Computed values

Task: estimate the HSE06 result for Sc2TiGeC in P4/mmm.
Answer: average volume per atom 16 Å3/atom

Q: What does MACE-MPA-0+D3(BJ) (machine-learned potential) give for RbNbS2 in P-6m2?
A: The min. optical phonon freq. at Γ (imag. as negative) is 76.13 cm-1.

Q: What does r2SCAN give for Cd2HgZnTe4 in Amm2?
A: The min. optical phonon freq. at Γ (imag. as negative) is 19.27 cm-1, the mean phonon thermal conductivity κ_ph at a temperature of 300 K is 1.732 W m⁻¹ K⁻¹ and the lattice thermal conductivity (κ_xx + κ_yy + κ_zz)/3 at 300 K with one isotope per element is 1.745 W m⁻¹ K⁻¹.

Q: What does r2SCAN give for Cu4Ni2Sn3Sb3 in R32?
A: The min. optical phonon freq. at Γ (imag. as negative) is 77.93 cm-1.

Q: What does MACE-MPA-0 (machine-learned potential) give for VSe (vanadium monoselenide) in P63/mmc (uniaxial [0001] strain of +2%) (remark: not the ground state)?
A: The min. optical phonon freq. at Γ (imag. as negative) is 156.8 cm-1.

Q: What does SCAN give for MgYAl4 in P-3m1?
A: The density of states within about 0.4 eV of the Fermi energy is 0.446 states/eV per atom.

Task: estimate the r2SCAN result for Sn3Si7 in I-4m2 (pressure: 1 GPa) (remark: without LO-TO splitting).
Answer: maximum zone-center phonon frequency (no LO-TO splitting) 473 cm-1

Task: estimate the HSE06 result for SrCa3Ag6Ga2 in R3m.
Answer: density of states within about 0.4 eV of the Fermi energy 0.414 states/eV per atom

Task: estimate the MACE-MPA-0 (machine-learned potential) result for TaVW2 in Imm2.
Answer: bulk modulus B 289 GPa

Q: What does r²SCAN+rVV10 give for Co3Al2Ge in Cmmm (in the Co3Ga2Ge lattice)?
A: The magnetization M is 0.3 Bohr magnetons per atom.

Q: What does HSE06 give for InAl3PSb3 in R3m?
A: The average volume per atom is 28 Å3/atom.

Q: What does r2SCAN give for KCa2InBr6 in R3?
A: The E_form is -2.0 eV/atom.

Task: estimate the HSE06 result for MgIn2HfO6 in R3 (uniaxial [11-20] strain of -3%) (remark: without LO-TO splitting).
Answer: maximum zone-center phonon frequency (no LO-TO splitting) 685 cm-1

Q: What does LDA give for HfFeCoGa in F-43m?
A: The min. optical phonon freq. at Γ (imag. as negative) is 199.2 cm-1.

Task: estimate the PBEsol result for Cs3SbTe3 in R3m.
Answer: E_form -0.8 eV/atom

Task: estimate the LDA result for Ra2Cu4AsP3 in Amm2.
Answer: average volume per atom 19 Å3/atom

Q: What does HSE06 give for SbFeO3 in Pm (remark: not the ground state)?
A: The calculated VBM–CBM gap is 2.3 eV.

Q: What does PET-OMat-S (machine-learned potential) give for Ti2NbN3 in Immm (remark: without LO-TO splitting)?
A: The maximum zone-center phonon frequency (no LO-TO splitting) is 549 cm-1.

Q: What does HSE06 give for Zr4GaSiC2 in P-6m2?
A: The bulk modulus B is 150 GPa.

Task: estimate the PBEsol result for CdLaSn in P63/mmc.
Answer: calculated VBM–CBM gap 0.0 eV

As measured, RuAl2 (Fddd) has a = 4.715 Å (on the paper's own axes). As measured, RuAl2 (Fddd) at ambient pressure has a density of 6.206 g/cm³ (X-ray).
Task: estimate the PBEsol result for C54 RuAl2 (pressure: 8 GPa).
Answer: a-axis lattice constant 4.638 Å, unit cell dimension b 7.852 Å, c-axis length 8.671 Å, density 6.522 g/cm^3, mean nearest-neighbour distance 2.536 Å and smallest first-neighbour distance of ruthenium 2.536 Å

Task: estimate the r²SCAN+D3(BJ) result for Sr2ZnO3 in Pnma.
Answer: average electronic part of the relative permittivity 3.774 and directionally averaged long-wavelength refractive index 1.943

Task: estimate the r2SCAN result for SrLaZnNbO6 in P1 (remark: doubtful).
Answer: m_h* (harmonic average over directions) 0.752 m0, Hill-averaged shear modulus G_H 59.52 GPa, E_Hill 158.2 GPa, ν_H 0.330 and longitudinal wave speed c_L in a polycrystal 6.123 km/s

Q: What does HSE12s give for TiMoRu in P4/nmm?
A: The average volume per atom is 15 Å3/atom.